When rock-salt BaS in Fm-3m is calculated with PBE, the G_VRH is 24.49 GPa, the Young's modulus E in the Hill approximation is 61.48 GPa, the elastic tensor component C11 is 90.44 GPa, the elastic tensor component C12 is 17.62 GPa, the elastic tensor component C44 is 18.68 GPa and the highest Γ-point phonon frequency of the simulation cell is 171.2 cm⁻¹.

When AgCuSn2 in P3m1 is calculated with r2SCAN (remark: doubtful), the mean Fermi speed is 9.570 10⁵ m/s.

When Nb2MoCN2 in P-6m2, hexagonal is calculated with MACE-MPA-0 (machine-learned potential), the frequency of the lowest Γ-point optical mode (negative values denote imaginary frequencies) is 104.7 cm⁻¹.

We ran MS2 on AuBaAs in P-6m2, hexagonal and found that its formation energy per atom is -0.94 eV atom⁻¹.

When WC-type vanadium mononitride in P-6m2, hexagonal is calculated with r2SCAN (remark: doubtful), the electronic DOS in a window of about ±0.2 eV centered on the Fermi energy is 0.119 states/eV per atom.

In experiments on InP (F-43m), the C44 is 45.6 GPa (zincblende, 300 K), the Poisson's ratio is 0.292 (isotropic average of measured elastic constants), the microindentation hardness is 4.3 GPa (300 K), the longitudinal speed of sound is 5.13 km/s (zincblende, 300 K), the transverse speed of sound is 3.1 km/s (zincblende, 300 K) and the Debye temperature is 425 K (quoted as acoustic-phonon Debye temperature, approximate). We ran LDA on indium(III) phosphide and found that its elastic tensor component C44 is 45.60 GPa, its VRH Poisson's ratio is 0.294, its Vickers hardness predicted by an empirical model is 5.121 GPa, its polycrystalline P-wave velocity is 4.883 km/s, its transverse wave speed cT in a polycrystalline solid is 2.637 km/s and its elastic Debye temperature θD is 300.4 K.

We ran r2SCAN on L12 ScGa3 (-2.25% (111) biaxial strain, out-of-plane dimension fixed) and found that its ρλ along the c-axis is 9.094 10⁻¹⁶ Ω m², its ΔE vs. the undeformed cell is 11.16 meV/atom and its average in-plane stress (σxx + σyy)/2 (tensile > 0) is -4.774 GPa.

In experiments on MgCl2 (R-3m), the band gap is 9.2 eV. We ran PBEsol on magnesium dichloride in P42/mnm, tetragonal and found that its calculated minimum direct band gap is 4.559 eV.

We ran PBEsol on HSE06 bands + SOC on Ca3BN3 in P4/mmm, tetragonal (-3.6% biaxial strain parallel to (001)) and found that its 300 K electron mobility averaged over x, y and z is 70.47 cm²/(V s), its electron mobility μn (avg. in strained plane, T = 300 K) is 66.19 cm²/(V s) and its out-of-plane electron mobility at 300 K under in-plane strain is 79.04 cm²/(V s).

In the lab, BaCu2S2 (Pnma) shows a volume of 19.67 Å³/atom (diffraction). We ran r2SCAN on β-BaCu2S2 and found that its cell volume per atom is 19.1 Å³/atom.

We ran PBEsol on B11 ZrAg and found that its formation energy per atom is -0.15 eV atom⁻¹.

We ran GW (G₀W₀@PBE) on Y2ScInN4 in P4mm, tetragonal and found that its calculated minimum direct band gap is 0.956 eV.

When Li2ZrN2 in P-3m1 (+2% uniaxial strain along [11-20]) is calculated with GW (G₀W₀@PBEsol), the calculated band gap is 2.65 eV.

In the lab, Re (P63/mmc) shows a bulk modulus of 372 GPa (298 K, isothermal). We ran PBEsol on hcp Re in P63/mmc and found that its bulk modulus B0 is 401 GPa.

Experimentally, NaCl (Fm-3m) at ambient pressure has a volume of 22.43 Å³/atom (diffraction). We ran PBE+D3(BJ) on table salt (at p = 8 GPa) and found that its cell volume per atom is 18.2 Å³/atom.

When unstrained Pt (Fm-3m) is measured, the volume is 15.08 Å³/atom (diffraction). We ran EAM (force field) on platinum (-1.2% biaxial strain parallel to (001)) and found that its cell volume per atom is 15.0 Å³/atom.

We ran PBEsol on HfZrC2 in P4/mmm, tetragonal and found that its ρλ along the c-axis is 29.29 10⁻¹⁶ Ω m².

When HfZr2CN2 in P3m1, trigonal is calculated with PBEsol, the unit-cell edge length a is 3.237 angstrom, the lattice constant c is 7.919 angstrom, the density is 9.266 g/cc and the ⟨dNN⟩ is 2.274 angstrom.

Measurements on Cu2ZnGeSe4 (I-42m) find a = 5.61 Å (reported as stannite, Cu/Zn disorder likely, X-ray diffraction) and a density of 5.52 g/cm³ (stannite, X-ray). We ran PBEsol on stannite Cu2ZnGeSe4 in I-42m and found that its unit-cell edge length a is 5.562 angstrom, its lattice constant c is 11.10 angstrom, its density is 5.620 g/cc and its ⟨dNN⟩ is 2.389 angstrom.

When α-calcium is calculated with r2SCAN, the electronic DOS in a window of about ±0.2 eV centered on the Fermi energy is 1.163 states/eV per atom, the mean Fermi speed is 4.496 10⁵ m/s, the direction-averaged ωp is 4.621 eV and the directionally averaged resistivity–mean free path product is 12.78 10⁻¹⁶ Ω m².

We ran r2SCAN on MgZnSe2 in R-3m, rhombohedral and found that its unit-cell edge length a is 3.817 angstrom, its lattice constant c is 18.67 angstrom, its density is 5.237 g/cc, its ⟨dNN⟩ is 2.684 angstrom, its smallest first-neighbour distance of selenium is 2.669 angstrom and its first-shell Se bond distance (max.) is 2.726 angstrom.

When SrPd2P2 in Fmmm, orthorhombic is calculated with WC, the electronic DOS in a window of about ±0.4 eV centered on the Fermi energy is 0.388 states/eV per atom.

We ran LDA on InScN2 in R3m, rhombohedral and found that its formation energy per atom is -1.10 eV atom⁻¹.

We ran PBEsol on IrO2 in P42/mnm and found that its electronic DOS in a window of about ±0.2 eV centered on the Fermi energy is 0.474 states/eV per atom, its direction-averaged ωp is 3.949 eV, its ωp (basal plane) is 4.245 eV, its c-axis Drude plasma frequency is 3.280 eV, its directionally averaged resistivity–mean free path product is 11.87 10⁻¹⁶ Ω m² and its resistivity–mean free path product in the basal plane is 10.71 10⁻¹⁶ Ω m².

When Rb (Im-3m) is measured, the bulk modulus is 2.6 GPa (cubic, 298 K). We ran LDA on rubidium in Im-3m, cubic and found that its bulk modulus B0 is 4 GPa.

We ran r2SCAN on AgAuSn2 in P-3m1, trigonal and found that its frequency of the lowest Γ-point optical mode (negative values denote imaginary frequencies) is 62.71 cm⁻¹.

When potassium nitrate in R3m, rhombohedral (at p = 16 GPa) is calculated with PBEsol, the relative volume change is -31.91 %.

Measurements on PbTiO3 (P4mm) find a = 3.904, c = 4.151 Å (tetragonal). We ran PBEsol on tetragonal PTO (remark: doubtful) and found that its lattice constant c is 4.263 angstrom.

When B3PN2 in Imm2, orthorhombic is calculated with GFN1-xTB (tight binding) (remark: doubtful), the directional harmonic mean hole mass ⟨1/mh*⟩⁻¹ is 0.474 m0.

Experimentally, ScP (Fm-3m) at ambient pressure has a volume of 18.74 Å³/atom (diffraction). When rock-salt scandium phosphide (at p = 4 GPa) is calculated with MACE-MPA-0 (machine-learned potential), the cell volume per atom is 18.1 Å³/atom.

We ran PET-MAD-S 1.6 (machine-learned potential) on Al2PAs in P-4m2 and found that its cell volume per atom is 21.7 Å³/atom.

We ran PBE+D3(BJ) on 2H-SnS2 in P-3m1 (+0.8% biaxial strain in the (0001) plane) and found that its cell volume per atom is 22.7 Å³/atom.